{"formula": "CdZn2S3", "sg": "No. 156", "case": "(0001) plane strained biaxially by +1.6%", "xc": "PET-OMat-S (machine-learned potential)", "E_strain [meV/atom]": 4.092, "average of the two in-plane principal stresses (tension taken as positive) [GPa]": 1.802}
{"formula": "GaP (gallium phosphide)", "measured": "bulk modulus 88.7 GPa", "xc": "PBEsol", "incompressibility [GPa]": 85}
{"formula": "Ba2LaNbS6", "sg": "No. 12", "case": "(001) plane strained biaxially by +0.8%", "xc": "WC", "effective mass of electrons [m₀]": 0.44}
{"formula": "Ir3Ni3Cd8", "sg": "No. 12", "case": "(010) plane strained biaxially by +0.8%", "xc": "PBE", "atomic volume [Å³/atom]": 17.9}